| Formula | Symmetry | System | Method | Result | measured |
|---|---|---|---|---|---|
| orthorhombic ruthenium diboride | Pmmn | +0.5% isotropic strain within the (010) plane | optB86b-vdW | calculated band gap 0.00 eV | unstrained RuB2 (orthorhombic layered, puckered boron honeycomb, Pmmn): band gap 0 eV (metallic, no gap) |
| trigonal CsInW2O8 | P-3m1 | -2% isotropic strain within the (10-10) plane | SevenNet-l3i5 (machine-learned potential) | strain energy E_s 1.922 meV/atom; half-trace of the in-plane stress tensor (compression negative) -0.755 GPa | - |
| tetragonal CoTiNi2N | P4/mmm | lattice fixed to that of CoPtNi2N | vdW-DF-cx | magnetic moment per atom 0.00 μB/atom | - |
| tetragonal BeAl2SiN4 | I-42m | - | HSE06 | calculated minimum direct band gap 4.712 eV | - |